Simulation summary

SrMg3Br8 [R-3m] | r2SCAN+rVV10 shifted to the HSE06 gap | static refractive index n(0) 1.81 | optical dielectric constant 3.29 | real refractive index (589 nm) 1.85 | long-wavelength refractive-index anisotropy 0.030 | birefringence at 589 nm 0.032 | Abbe number (νd) 35
andrémeyerite (BaFe2Si2O7) | r2SCAN+U shifted to the HSE06 gap | static refractive index n(0) 1.76 | optical dielectric constant 3.09 | real refractive index (589 nm) 1.78 | long-wavelength refractive-index anisotropy 0.018 | birefringence at 589 nm 0.023 | Abbe number (νd) 40; vs experiment: refractive index 1.76 (andremeyerite, single crystal, at 589 nm, greatest principal value, natural crystal, minor Mn and Mg)
TiP2O7 [P2_1/c] | r2SCAN shifted to the HSE06 gap | static refractive index n(0) 1.77 | optical dielectric constant 3.13 | real refractive index (589 nm) 1.81 | long-wavelength refractive-index anisotropy 0.062 | birefringence at 589 nm 0.070 | Abbe number (νd) 26
Al2VF9 [P-3m1] | r2SCAN+U shifted to the HSE06 gap | static refractive index n(0) 1.39 | optical dielectric constant 1.95 | real refractive index (589 nm) 1.40 | long-wavelength refractive-index anisotropy 0.005 | birefringence at 589 nm 0.005 | Abbe number (νd) 80
CuAu-ordered GaAlN2 [P-4m2] | r2SCAN shifted to the HSE06 gap | static refractive index n(0) 2.12 | optical dielectric constant 4.47 | real refractive index (589 nm) 2.16 | long-wavelength refractive-index anisotropy 0.006 | birefringence at 589 nm 0.005 | Abbe number (νd) 33; vs experiment: Al0.5Ga0.5N (alloy, P63mc): electronic permittivity 4.4 (film, in the basal plane, infrared ellipsometry)
CsLaCdS3 [Cmcm] | r2SCAN+rVV10 shifted to the HSE06 gap | static refractive index n(0) 2.16 | optical dielectric constant 4.66 | real refractive index (589 nm) 2.25 | long-wavelength refractive-index anisotropy 0.101 | birefringence at 589 nm 0.119 | Abbe number (νd) 16
ZnTa2O6 [P321] | r2SCAN shifted to the HSE06 gap | static refractive index n(0) 2.18 | optical dielectric constant 4.74 | real refractive index (589 nm) 2.23 | long-wavelength refractive-index anisotropy 0.082 | birefringence at 589 nm 0.097 | Abbe number (νd) 29
KTl3Be2F8 [P-3m1] | r2SCAN shifted to the HSE06 gap | static refractive index n(0) 1.67 | optical dielectric constant 2.80 | real refractive index (589 nm) 1.70 | long-wavelength refractive-index anisotropy 0.003 | birefringence at 589 nm 0.004 | Abbe number (νd) 36